[PET-OMat-S (machine-learned potential)] intermetallic Ni₂AgCuAl₄ [Pmm2]: volume = 13.8 Å³ per atom
[DFT (PBEsol)] Ca₂AgAu₃Ge₂S₄Se₄ [P2] (remark: doubtful: it relaxed to a cell whose proportions differ from the given one's by over 8%): volume = 23.9 Å³ per atom
[DFT (PBEsol)] lithium magnesium cobalt oxide Li₉MgCo₂O₃ [P3̄m1]: volume = 11.9 Å³ per atom
[r2SCAN meta-GGA] TiMo3 [Cmmm]: volume = 15.7 Å³ per atom
[r2SCAN meta-GGA] SrCaAuAsO₆ [Cm]: volume = 12.7 Å³ per atom
[PET-OMat-S (machine-learned potential)] intermetallic Sc₄NbCo₅ [P4/mmm]: volume = 15.2 Å³ per atom
[DFT (PBEsol)] intermetallic Ni₅Au [Cmmm]: volume = 11.5 Å³ per atom
[DFT (PBEsol)] cesium palladium gold oxide Cs₂PdAuO₄ [Amm2]: volume = 23.8 Å³ per atom
[DFT (PBEsol)] GeTe2 [I-42d]: volume = 31.4 Å³ per atom
[DFT (PBEsol)] intermetallic Y₂Zn₃ [Cmcm]: volume = 20.6 Å³ per atom
[PET-OMat-S (machine-learned potential)] intermetallic Ti₄NbCo₅ [P4/mmm]: volume = 13.4 Å³ per atom
[rVV10] WSeTe [C2/m]: volume = 24.6 Å³ per atom
[SevenNet-l3i5 (machine-learned potential)] intermetallic BaIr₂PdGa₄ [R3̄m]: volume = 19.2 Å³ per atom
[r2SCAN meta-GGA] intermetallic La₃InSn₃ [C2/m]: volume = 30.8 Å³ per atom
[DFT (PBEsol)] lithium niobate-type magnesium metatitanate: volume = 10.2 Å³ per atom; vs measured: MgTiO3 (R-3): volume = 10.26 Å³/atom (diffraction)
[HSE12s] Nb3MoWAl [Cm]: volume = 16.7 Å³ per atom